First-principles data

[DFT-PBEsol] Cs2MgH4 [I4/mmm, No. 139]: volume = 18.6 Å³/atom; vs measured: Cs2MgH4 (Pnma): volume = 23.59 Å³/atom (diffraction)
[DFT-r2SCAN] B5N2SbPAs [Cm, No. 8]: formation energy = 0.06 eV/atom